First-principles data

ordered CdS₀.₆Se₀.₄ (space group No. 160) by DFT-PBEsol → volume per atom 26.1 Å3/atom
Li₂NaF₃ (space group No. 10), -1% (010) biaxial strain by DFT-PBEsol → strain energy 1.147 meV atom⁻¹, direction-averaged in-plane stress σip (positive for tension) -1.339 GPa
HfW2VN2 (space group P4mm), at 2 GPa by DFT (LDA) → N(E) within ~0.2 eV of EF 0.424 states/eV per atom
FeRuBa₃O₆ (space group No. 167) by PBE+U → heat of formation -2.37 eV atom⁻¹
Pd₃PtCo₃W (space group No. 115) by EAM (force field) → min. optical phonon freq. at Γ (imag. as negative) 93.05 cm^-1
Fe2CoNi (space group Pmmm) by DFT (LDA) → volume per atom 10.0 Å3/atom
CrAsO₄ (space group No. 63) by HSEsol (remark: not the ground state) → largest local spin magnetic moment μ_spin 2.890 μB
L10 ZnNi, +3% (001) biaxial strain by PET-MAD-S 1.6 (machine-learned potential) → min. optical phonon freq. at Γ (imag. as negative) 238.1 cm^-1
InAlN2 (space group I-42d) by DFT (LDA) → calculated band gap 1.72 eV [expt.: Al0.5In0.5N (alloy, wurtzite, P63mc): optical gap 2.56 eV (film, sputtered on sapphire, degenerate n-type 10^20-10^21 cm-3, Burstein-Moss shifted)]
Zr2S3Se (space group P3m1) by GFN1-xTB (tight binding) (remark: doubtful: it relaxed to a cell whose proportions differ from the given one's by over 8%) → volume per atom 21.8 Å3/atom
RbZn4As3 (space group P4/mmm) by DFT-r2SCAN → volume per atom 22.4 Å3/atom [expt.: volume 22.52 Å³/atom (200 K, diffraction)]
In2Al2S3Se (space group Pm), +1.5% biaxial strain in the (010) plane, other dimensions held by DFT-PBEsol → direction-averaged hole mass mh (harmonic mean) 0.574 m_0, strain energy 3.073 meV atom⁻¹, direction-averaged in-plane stress σip (positive for tension) 1.463 GPa
ZnMnMgN₃ (space group No. 9), FM by DFT-PBE → magnetization M 0.33 μ_B/atom
Cd₂MgTe₃ (space group No. 156), under uniaxial strain of +2.4% in the [112̄0] direction, other dimensions fixed by HSE06@PBE → calculated smallest direct gap 1.678 eV
L11 NiCu (space group R-3m), +1% biaxial strain in the (0001) plane by DFT-PBEsol → avg. Fermi velocity vF 3.427 10⁵ m/s, largest local spin magnetic moment μ_spin 0.100 μB, strain energy 2.506 meV atom⁻¹, direction-averaged in-plane stress σip (positive for tension) 3.809 GPa
Bi₂Sn₂Ni₃ (space group No. 8), at a pressure of 9 GPa by DFT-r2SCAN → volume per atom 17.9 Å3/atom
ordered WS₁.₂₅Se₀.₇₅ (space group No. 6), ordering with Pm symmetry, 25% of pairs unlike by SCAN (remark: doubtful: it includes the strain energy of another functional's geometry) → energy measured from that of the Pm ordering with an unlike-pair fraction of 35% -0.918 meV atom⁻¹
Ru₉Re (space group No. 187), +0.5% (0001) biaxial strain by DFT (LDA) → out-of-plane strain ε⊥ for the (0001) orientation -0.262 %
MgZn2O3 (space group Cmc21), Cmc21 order with 33% unlike pairs by PBE0@PBE → calculated smallest direct gap 3.814 eV [expt.: MgZn2O3 (alloy, P63mc): band gap 3.99 eV (film, optical transmission)]
ScTlZnO₄ (space group No. 160) by DFT-r2SCAN → volume per atom 13.2 Å3/atom
TiHf₅N₆ (space group No. 123), -1% [100] uniaxial strain by DFT-PBEsol → volume per atom 11.0 Å3/atom
monoclinic WO3 (space group P21/c), -0.8% biaxial strain in the (001) plane by DFT-PBE → volume per atom 13.6 Å3/atom [expt.: unstrained WO3 (P21/c): volume 13.24 Å³/atom (diffraction)]
WHfCN (space group No. 160) by PET-OMat-S (machine-learned potential) (remark: without LO-TO splitting) → highest-frequency Γ mode without LO–TO splitting 691 cm^-1
Ba2BiTaO6 (space group Pmm2) by vdW-DF2 → volume per atom 19.0 Å3/atom